First-principles data

marshite (cuprous iodide) by DFT (r2SCAN) → E_f -0.19 eV per atom; vs lab value: formation enthalpy = -67.8 kJ/mol (298.15 K)
tetragonal yttrium oxide chloride by DFT (r2SCAN) → E_f -3.42 eV per atom; vs lab value: formation enthalpy = -1005 kJ/mol (powder, 298 K, solution calorimetry in 4 N HCl)
orthorhombic La2Ru in Pnnm, (110)-oriented surface by DFT (PBE) → work function Φ 2.61 eV
triclinic Be2P2Se6 in P-1 by HSE06+D3 → mean atomic volume 20.6 Å3/atom
cubic Zr2ReCu in Fm-3m by r²SCAN+rVV10 → mean atomic volume 17.5 Å3/atom
Mo3Sb7 in Im-3m by DFT (r2SCAN) → mean atomic volume 22.3 Å3/atom
trigonal LiBiTeO6 in P312 by r²SCAN+rVV10 → mean atomic volume 12.7 Å3/atom
trigonal palladium thiophosphate in P-3m1 by hybrid DFT (HSE06) → calculated electronic band gap 2.60 eV; vs lab value: band gap = 2.12 eV